Computed values

| Crystal | Symmetry | Case | Theory | Remark | Result | experiment |
|---|---|---|---|---|---|---|
| orthorhombic NbSi$_{2}$ | Cmcm | - | CHGNet 0.3.0 (machine-learned potential) | - | mean atomic volume 15.2 Å3/atom | NbSi2 (P6222): volume = 14.60 Å³/atom (diffraction) |
| PbSi4C2Ge3 | Imm2 | - | MACE-MPA-0 (machine-learned potential) | without LO-TO splitting | ω$_{max}$(Γ) 611 cm⁻¹ | - |
| trigonal KNaAsH | P3m1 | - | r2SCAN | - | mean atomic volume 24.6 Å3/atom | - |
| InGaAl2Sb4 | P-4m2 | at 3 GPa | PBEsol | - | mean atomic volume 28.8 Å3/atom | - |
| monoclinic Al$_{2}$Cu | C2/m | - | r²SCAN+SOC | - | density of states N(E) averaged over approximately E$_{F}$ ± 0.2 eV 0.290 states/eV per atom | - |
| orthorhombic ordered Ge$_{0.5}$Si$_{0.5}$ | Iba2 | - | SG4 | - | density of states N(E) averaged over approximately E$_{F}$ ± 0.2 eV 0.193 states/eV per atom | - |
| tetragonal Ag$_{5}$AuIn$_{2}$ | I4/mmm | - | OFR2 | - | density of states N(E) averaged over approximately E$_{F}$ ± 0.2 eV 0.309 states/eV per atom | - |
| rhombohedral Ti$_{2}$Nb$_{5}$ | R$\bar{3}$m | - | HSE06 | - | lowest optical phonon frequency at Γ (imaginary shown as negative) 42.79 cm⁻¹ | - |
| GaAlSb2 | P2/m | - | PET-OMAD-S (machine-learned potential) | without LO-TO splitting | ω$_{max}$(Γ) 369 cm⁻¹ | - |
| monoclinic Sc$_{2}$Hf$_{2}$O$_{7}$ | C2/m | - | PBEsol | - | harmonic mean of the directional hole effective masses 1.875 m0 | - |
| trigonal TiSnPtSe$_{6}$ | P3m1 | - | sX-LDA | - | mean atomic volume 22.5 Å3/atom | - |
| hexagonal MoRhNi | P6$_{3}$/mmc | with the lattice vectors of TaRhNi | LDA | - | density of states N(E) averaged over approximately E$_{F}$ ± 0.2 eV 1.827 states/eV per atom; maximum local spin moment 0.000 μ_B | - |